Calculated properties

Ti4TaGe3 (I4/mcm)
functional: r²SCAN
net magnetic moment μ: 0.00 Bohr magnetons per atom

RaMg2Sb2 (P-3m1), elements: metals
functional: r²SCAN
remark: another defect is cheaper
minimum site-exchange energy of two unlike atoms: 3.26 eV

Sr2Be2O3Te (R32, #155)
functional: HSE
heat of formation: -2.62 eV per atom

CsLaTh2O6 (P63/mmc)
functional: HSE
computed bandgap energy: 4.42 eV

La7Se10 (Cc, #9)
functional: r²SCAN
heat of formation: -2.32 eV per atom

(011) K2CuVSe4 surface (Fddd, #70)
functional: r²SCAN
remark: perhaps lowered by a distortion
γ_surf: 0.12 J/m2

Li2(NH3)Te (P21/c, #14)
functional: vdW-DF3-opt2
heat of formation: -0.64 eV per atom

RbLiMn2As2 (P4/nmm, #129)
functional: r²SCAN
ρ_calc: 4.34 g/cm^3
decomposition energy (negative if stable): 6 meV per atom
cohesive energy per atom: 3.10 eV per atom

B16C9N13 (P-3, #147)
functional: r²SCAN
ρ_calc: 2.09 g/cm^3
decomposition energy (negative if stable): 70 meV per atom
cohesive energy per atom: 6.93 eV per atom

Ni2W3O8 (P63mc, #186)
functional: r²SCAN+U
OER overpotential: 2.88 V
ΔG(OH* → O*): -0.62 eV
OH adsorption free energy: -1.25 eV
absolute deviation of ΔG_O − ΔG_OH from 1.6 eV: 2.22 eV

GdAs23Te12Se24 (Cm, #8)
functional: r²SCAN+D3
atomic volume: 26.0 Å³/atom

Bi2Cu4ThO4S4 (I4/mmm), no spin
functional: r²SCAN+rVV10
heat of formation: -1.27 eV per atom

(010) Nb5Bi2Te2 surface (Pmna, #53)
functional: r²SCAN+rVV10
γ_surf: 0.27 J/m2

Sn2GeMo3O12 (Pnma, #62)
functional: r²SCAN
bulk modulus B: 18 GPa

K3TlTaO3F3 (I4mm, #107)
functional: r²SCAN+rVV10
atomic volume: 17.2 Å³/atom

CsCuTiSeS2 (Cmc21)
functional: r²SCAN+rVV10
ρ_calc: 4.55 g/cm^3
decomposition energy (negative if stable): 9 meV per atom
cohesive energy per atom: 4.39 eV per atom

Sc2Ni9Ir (P-6m2)
functional: r²SCAN
max. atomic moment: 0.55 μB
magnetisation μ0M: 0.32 T
magnitude of the spin polarisation P at the Fermi energy: 49 %
energetic preference for ferromagnetism over the lowest-lying alternative ordering: 15 meV per magnetic atom

NaIr5Zn2Al2As (I4/mmm, #139)
functional: r²SCAN
net magnetic moment μ: 0.00 Bohr magnetons per atom

NaInI3 (R-3, #148)
functional: r²SCAN+rVV10
heat of formation: -0.92 eV per atom

Ta3Pt2B4 (Immm, #71), element: Pt
functional: r²SCAN
surface energy of the most stable facet and termination: 2.42 J/m2

V4C2H (P-3m1, #164)
functional: r²SCAN
net magnetic moment μ: 0.00 Bohr magnetons per atom

Hf23Ti8MoO64 (Cm, #8)
functional: HSE
computed SOC-corrected band gap: 2.93 eV

(101) ScAlSF4 surface (P4/mmm, #123)
functional: r²SCAN
remark: may be polar
γ_surf: 1.86 J/m2

ZnFe2O4 (R-3, #148)
functional: r²SCAN+U
modulus of rigidity: 27 GPa
Young's modulus: 75 GPa
measured: ZnFe2O4 (Fd-3m): shear modulus = 62.5 GPa (single crystal, Hill average of ultrasonic elastic constants of Watanabe et al.)